Simulation summary

| Crystal | Space group | Theory | Volume [A^3/atom] | experiment |
|---|---|---|---|---|
| CaCu5-type SrCu5 | #191 | DFT (r2SCAN) | 15.7 | volume = 16.21 Å³/atom (diffraction) |